First-principles data

formula & symmetry & system & measured & method & remark & result \\
\hline
D022 VPd3 & I4/mmm & - & - & PBE & not the ground state & density of states within about 0.2 eV of the Fermi level 0.819 states/eV per atom; mean Fermi velocity 2.952 10⁵ m/s; spin polarisation near the Fermi level 27.04 %; largest spin moment on one atom 0.437 μB \\
rock salt titanium carbide & Fm$\bar{3}$m & - & - & PBE & without LO-TO splitting & highest zone-center phonon frequency 515 cm⁻¹ \\
TiCuSb (titanium copper antimonide) & P6$_{3}$/mmc & using the TiCuBi cell parameters & - & r2SCAN & - & theoretical band gap 0.00 eV \\
SrCaO$_{2}$ (strontium calcium oxide) & R$\bar{3}$m & at 6 GPa & - & CHGNet 0.3.0 (machine-learned potential) & - & lowest optical phonon at the zone centre (negative if imaginary) 129.8 cm⁻¹ \\
Ga4AlIn3Sb8 & R3m & - & - & LDA & - & volume 30.0 Å³ per atom \\
β-silicon nitride & - & (0001) biaxial strain, ε$_{∥}$ = +2%, ε$_{⊥}$ = 0 & - & GFN1-xTB (tight binding) & - & hole mass (harmonic mean over directions) 1.805 m_e; energy relative to the unstrained cell 13.02 meV/atom; mean in-plane stress, positive in tension 8.824 GPa \\
NaW$_{2}$O$_{6}$ (sodium tungsten oxide) & Fm$\bar{3}$m & - & - & PBEsol & - & formation energy -2.25 eV per atom \\
CrMoN$_{2}$ (chromium molybdenum nitride) & Pmm2 & under biaxial strain of -0.5% in the (001) plane & - & PBE & - & volume 9.1 Å³ per atom \\
Ga$_{3}$Li intermetallic & Pm$\bar{3}$m & under biaxial strain of -2.4% in the (111) plane & - & PBEsol & - & volume 15.5 Å³ per atom \\
B$_{6}$Sb & R$\bar{3}$m & - & - & PET-OMAD-S (machine-learned potential) & - & lowest optical phonon at the zone centre (negative if imaginary) 159.9 cm⁻¹ \\
orthorhombic lanthanum tantalate & - & - & volume 13.61 Å³/atom (diffraction) & SevenNet-l3i5 (machine-learned potential) & - & volume 14.1 Å³ per atom \\
ZrTiSi$_{4}$ (zirconium titanium silicide) & Amm2 & - & - & PET-OMAD-S (machine-learned potential) & - & volume 15.1 Å³ per atom \\
CaMgF$_{4}$ (calcium magnesium fluoride) & Cmmm & ε_[100] = +1.2%, uniaxial & - & HSE06@PBE & - & theoretical smallest direct gap 8.856 eV \\
HfWCSi & R3m & +2% [1$\bar{1}$00] uniaxial strain, lateral dimensions fixed & - & PBEsol & - & density of states within about 0.2 eV of the Fermi level 0.370 states/eV per atom; mean Fermi velocity 3.839 10⁵ m/s; energy relative to the unstrained cell 5.000 meV/atom; uniaxial stress, positive in tension 5.661 GPa \\
YAlO$_{3}$ (yttrium orthoaluminate) & Pnma & ε_[001] = +2%, uniaxial & - & PET-OMat-S (machine-learned potential) & - & energy relative to the unstrained cell 3.705 meV/atom; uniaxial stress, positive in tension 5.713 GPa \\
Na$_{2}$PdC$_{2}$ (sodium palladium carbide) & P$\bar{3}$m1 & - & highest zone-centre phonon 1862 cm⁻¹ (powder, Raman) & LDA & without LO-TO splitting & highest zone-center phonon frequency 1878 cm⁻¹ \\
Sr$_{3}$Au$_{2}$ intermetallic & R$\bar{3}$ & shear strain of +2.25% between the [0001] and [11$\bar{2}$0] directions & - & PBE & - & mean distance to the nearest neighbour 3.219 Å; shortest distance from Au to its first shell of neighbours 3.169 Å; longest distance from Au to its first shell of neighbours 3.683 Å \\
1T-hafnium diselenide & - & - & - & LDA & - & shear modulus (Hill average) 27.77 GPa; Young's modulus (Hill average) 66.30 GPa; elastic constant C11 122.8 GPa; elastic constant C12 23.54 GPa; elastic constant C13 7.72 GPa; elastic constant C33 44.54 GPa \\
Mn (manganese) & Fmmm & at 10 GPa & - & PBE & - & longest distance from Mn to its first shell of neighbours 2.801 Å; change in volume -4.733 % \\
Zr4Si5P3 & Pm & - & - & LDA & - & volume 16.3 Å³ per atom \\
CdZnS2 & P3m1 & -1% uniaxial strain along [0001] & - & SevenNet-l3i5+D3(BJ) (machine-learned potential) & - & energy relative to the unstrained cell 0.607 meV/atom; uniaxial stress, positive in tension -0.863 GPa \\
Ti$_{5}$CoSb$_{3}$ (titanium cobalt antimonide) & P6$_{3}$/mcm & - & - & PBE & - & largest spin moment on one atom 0.000 μB \\
ZrGeTe$_{4}$ & Cmc2$_{1}$ & - & volume 29.04 Å³/atom (150 K, diffraction) & PBE+D3(BJ) & - & volume 28.1 Å³ per atom \\
rock-salt TiN & Fm-3m & - & volume 9.51 Å³/atom (diffraction) & r2SCAN & - & volume 9.5 Å³ per atom \\
Ga$_{4}$HfGeSi$_{2}$O$_{14}$ & Cm & - & - & WC & doubtful: it includes the strain energy of another functional's geometry & formation energy -2.24 eV per atom \\
HfZrO$_{4}$ (HZO) & P$\bar{4}$m2 & under biaxial strain of -2% in the (001) plane & - & PBEsol & - & theoretical band gap 4.31 eV \\
hexagonal lanthana & P$\bar{3}$m1 & - & formation enthalpy -435 kcal/mol (298 K) & PBEsol & - & formation energy -3.49 eV per atom \\
TaSe$_{2}$ (tantalum diselenide) & - & two-dimensional crystal, +0.75% uniaxial strain along the shortest lattice vector & - & r2SCAN & - & density of states within about 0.2 eV of the Fermi level 0.770 states/eV per atom; energy relative to the unstrained cell 0.573 meV/atom; uniaxial stress, positive in tension 0.693 N/m \\
AuMnS$_{2}$ (gold manganese sulfide) & R$\bar{3}$m & - & - & PBEsol & - & volume 16.4 Å³ per atom \\
t-zirconium dioxide & - & under biaxial strain of +2.4% in the (001) plane & unstrained ZrO2 (tetragonal, P42/nmc): band gap 5.8 eV & GW (G₀W₀@LDA) & - & theoretical band gap 5.17 eV \\
copper(I) bromide-IV & - & - & - & LDA & - & energy relative to the P63/mmc structure -53.67 meV/atom \\
B2 PdCu & Pm$\bar{3}$m & at 6 GPa & - & PBEsol & - & mean Fermi velocity 3.749 10⁵ m/s; Drude plasma energy (mean over directions) 6.090 eV; resistivity times mean free path, ρλ (mean over directions) 8.432 10⁻¹⁶ Ω m² \\